First-principles data

formula; space group; system; theory; remark; result; experiment
AuVO2; R-3m; -; DFT-PBE; doubtful; largest spin moment on one atom 1.001 μB; -
Zn2NBr; P3m1, No. 156; cell parameters taken from Zn2NI; PBE+rVV10L; without LO-TO splitting; highest zone-center phonon frequency 573 cm⁻¹; -
Mg2Cd2Se3Te; P3m1; +2.4% biaxial strain in the (0001) plane; DFT-PBE; -; "energy relative to the unstrained cell 7.428 meV/atom; mean in-plane stress, positive in tension 1.608 GPa"; -
Cd6ZnSTe6; Cm; +1% biaxial strain in the (100) plane, other dimensions held; DFT-PBEsol; -; calculated smallest direct gap 0.546 eV; -
TiKPCl; R3m, No. 160; -; TPSS; -; net magnetic moment 0.25 μB per atom; -
CSi7; Cm; -1.5% biaxial strain in the (001) plane; DFT-PBEsol; -; "lattice constant a 11.95 Å; lattice constant b 3.573 Å; lattice constant c 6.401 Å; density 2.570 g/cm³; mean distance to the nearest neighbour 2.116 Å; shortest distance from C to its first shell of neighbours 1.897 Å"; -
TiSe2O6; P2_1/c, No. 14; +3% equibiaxial strain in (100); SevenNet-0 (machine-learned potential); -; volume 15.8 Å³ per atom; unstrained TiSe2O6 (P21/c): volume 13.75 Å³/atom (diffraction)
TaHfC2; P2/m, No. 10; chemically ordered, P2/m; DFT-PBE; -; volume 11.8 Å³ per atom; -
Ga2Ca3O5Cl2; I4/mmm, No. 139; -; SevenNet-0+D3(BJ) (machine-learned potential); -; "elastic constant C44 43.77 GPa; Poisson's ratio (Hill average) 0.304"; -
Cr2Sr2BaO6; I4/mmm, No. 139; -; PBE+U; -; largest spin moment on one atom 2.900 μB; -
lithium zinc orthophosphate; I-4, No. 82; uniaxial [001] strain of -1%; HSE06@PBE; -; calculated band gap 6.19 eV; -
Hf3TiO8; P-43m; -; DFT-PBE; -; bulk modulus 225 GPa; -
gold; Cmcm, No. 63; -; PET-OMAD-S (machine-learned potential); doubtful; bulk modulus 161 GPa; Au (fcc, Fm-3m): bulk modulus 167 GPa (ultrasonic)
Ni2PdPt3Fe2; Pmm2, No. 25; -; EAM (force field); -; volume 12.8 Å³ per atom; -
Zn2Ni5Fe3; P4/mmm, No. 123; +1.5% equibiaxial strain in (001); DFT-PBE; -; strain normal to the (001) plane -1.769 %; -
TiZrSrBaO6; Pmmm, No. 47; at 6 GPa; DFT-PBE; -; mean electron effective mass 0.60 electron masses; -
delta-niobium(III) nitride; -; -; DFT-r2SCAN; -; volume 11.0 Å³ per atom; volume 10.52 Å³/atom (diffraction)
ordered Mg0.75Zn0.25O; R3m, No. 160; -1% equibiaxial strain in (0001); MACE-MPA-0 (machine-learned potential); -; volume 9.7 Å³ per atom; -
tetragonal copper monoiodide; -; uniaxial [110] strain of +1%; DFT (LDA); -; lowest optical phonon at the zone centre (negative if imaginary) 36.41 cm⁻¹; -
Co2IrTa; P4/mmm, No. 123; -; DFT-PBEsol; -; elastic Debye temperature 455.3 K; -
AlZnScC2; P-4m2, No. 115; at 8 GPa; DFT-HSE06; -; calculated band gap 1.38 eV; -
Co7Ca2P4; Pmn2_1, No. 31; -; DFT-PBE; -; net magnetic moment 0.08 μB per atom; -
cubic perovskite strontium tin oxide; -; -; DFT-PBEsol; -; "density 6.292 g/cm³; mean distance to the nearest neighbour 2.200 Å; lattice constant a 4.064 Å; mean distance from the Sr site to its 12 nearest neighbours 2.874 Å"; SrSnO3 (perovskite, Pnma): density 6.434 g/cm³ (from unit-cell volume)
HfVTaN3; P3m1; -; DFT (LDA); -; "density 12.60 g/cm³; mean distance to the nearest neighbour 2.131 Å; lattice constant a 3.056 Å; lattice constant c 7.373 Å; mean distance from the V site to its 6 nearest neighbours 2.090 Å"; -